Ti4V in I4/m / r²SCAN+rVV10 / density of states within about 0.2 eV of the Fermi energy 1.864 states/eV per atom
ZrTe in P-6m2, +1.5% uniaxial strain along [11-20], other dimensions held / CHGNet 0.3.0 (machine-learned potential) (remark: doubtful: it relaxed to a cell whose proportions differ from the given one's by over 8%) / lowest zone-center optical phonon frequency (negative if imaginary) 116.4 cm^-1
Ga1 I5 K4 in I4 / DFT-PBEsol / formation energy -1.38 eV per atom
fluorite-type SnO2 in Fm-3m / MACE-MPA-0 (machine-learned potential) / volume per atom 11.0 Å3/atom [lab value: SnO2 (P42/mnm): volume 11.91 Å³/atom (diffraction)]
Ti2SSeTe2 in Pm, on the lattice of Hf2SSeTe2 / rVV10 / lowest zone-center optical phonon frequency (negative if imaginary) 79.99 cm^-1
Al1 Cu1 Ni2 in P4/mmm / DFT-r2SCAN / C33 229.9 GPa / C44 145.8 GPa / Poisson's ratio (Hill) 0.298 / longitudinal sound velocity v_l (polycrystalline) 6.273 km s⁻¹ / aggregate shear-wave velocity V_S 3.363 km s⁻¹ / Debye temperature from elastic constants 499.6 K
Al1 Pd1 Rh2 in I4/mmm / optB88-vdW (remark: doubtful: it includes the strain energy of another functional's geometry) / formation energy -0.42 eV per atom
Mg1 Se1 Te1 Y1 in Cm / DFT-HSE06 / density of states within about 0.4 eV of the Fermi energy 0.418 states/eV per atom
Hf1 Pt3 S8 in P-3m1 / HSE06+D3(BJ) / lowest zone-center optical phonon frequency (negative if imaginary) 28.72 cm^-1
Ag1 Pd1 Ta1 in Ama2 / DFT-HSE06 / calculated band-gap energy 0.00 eV
ZnHfN2 in P3m1, +4.5% uniaxial strain along [0001] / DFT-r2SCAN / volume per atom 12.4 Å3/atom
Au1 Cs1 F6 Rb1 in Cm, under biaxial strain of +2% in the (010) plane / DFT-r2SCAN / lattice parameter a 11.16 angstrom / lattice constant b 5.954 angstrom / D_calc 5.273 g/cc / nearest-neighbor distance averaged over all atoms 2.228 angstrom / lattice strain Δd/d_0 of the (010) planes -1.311 %
Fe1 Ni1 Zn2 in P4/mmm / DFT-PBEsol / lowest zone-center optical phonon frequency (negative if imaginary) 144.4 cm^-1
ordered Sn0.25Si0.25Ge0.5 in Pmm2, pressurized to 3 GPa / HSEsol / volume per atom 23.4 Å3/atom
Al3 Cu2 Y1 in P6/mmm / DFT (LDA) / calculated band-gap energy 0.00 eV
AgAsO3 in C2/m / PBEsol+D3(BJ) (remark: doubtful) / hole effective mass (harmonic mean over directions) 0.767 m_0
Al1 Mg1 Ni1 Ru1 in F-43m / DFT-r2SCAN / calculated band-gap energy 0.00 eV
ordered Sr1.75Ca0.25P in R3m / rev-vdW-DF2 / density of states within about 0.4 eV of the Fermi energy 0.526 states/eV per atom / highest zone-center phonon frequency of the computed cell 260.3 cm^-1 / formation energy referenced to the R-3m phases of Sr2P and Ca2P 1.814 meV atom⁻¹
Hf1 Pt1 S8 Sn2 in C2/m, under biaxial strain of +3% in the (100) plane / DD-r²SCANH+SOC / calculated band-gap energy 1.70 eV
Al2 Ba2 Ge1 Si1 Zn4 in Amm2, -2.25% uniaxial strain parallel to [001] / vdW-DF3-opt2 / volume per atom 21.3 Å3/atom
Al1 Pt2 Ta1 in P4/mmm / DFT-PBEsol / lowest zone-center optical phonon frequency (negative if imaginary) 84.05 cm^-1
Au1 Ga1 Mg2 O4 in I-42m / optPBE-vdW / volume per atom 13.2 Å3/atom
In2SnI4 in C2/m, at 2 GPa / DFT (LDA) / volume per atom 33.2 Å3/atom
Lu2 Mg1 O6 Si1 in I4/m / DFT-r2SCAN / hole effective mass (harmonic mean over directions) 2.139 m_0
Ag1 Au1 In3 Sn1 in Pmm2 / DFT-r2SCAN / lattice parameter a 4.686 angstrom / lattice constant b 4.694 angstrom / lattice parameter c 6.607 angstrom / D_calc 8.776 g/cc / nearest-neighbor distance averaged over all atoms 2.863 angstrom / minimum distance from Ag to its nearest neighbors 2.864 angstrom
MnCo2Ge in Fm-3m, -1.5% biaxial strain in the (001) plane / r²SCAN+rVV10 / density of states within about 0.2 eV of the Fermi energy 0.307 states/eV per atom / average electron speed at the Fermi level 5.472 10⁵ m/s / electron spin polarization in an energy window around E_F 84.03 % / maximum local spin moment 3.202 μB / energy relative to the unstrained structure 4.957 meV atom⁻¹ / mean in-plane stress σ_∥ (positive = tensile) -4.613 GPa [lab value: unstrained MnCo2Ge (Fm-3m): ordered moment 3.61 μB (for Mn, spin moment, neutron scattering)]
CdHg3ZnS5 in R3m, at 1 GPa / GW (G0W0@r²SCAN) / calculated minimum vertical band gap 0.754 eV
Cr3Si-type V3Ge / TM / volume per atom 13.2 Å3/atom [lab value: volume 13.48 Å³/atom (diffraction)]
Bi1 Mg3 N1 in Pm-3m / PET-OMAD-S (machine-learned potential) / formation energy -0.58 eV per atom
Be3 Hg1 S2 Se2 in Pmm2, under biaxial strain of +0.8% in the (001) plane / DFT-r2SCAN / lowest zone-center optical phonon frequency (negative if imaginary) 30.30 cm^-1 / ε_∞ (isotropic average) 6.260 / static refractive index n(0) averaged over directions 2.502
Cu2FeSiSe4 in Fmm2 / DFT-HSE06 / calculated band-gap energy 1.73 eV
Ga1 In1 S4 Zn1 in I-4 / DFT-HSE06 / volume per atom 22.7 Å3/atom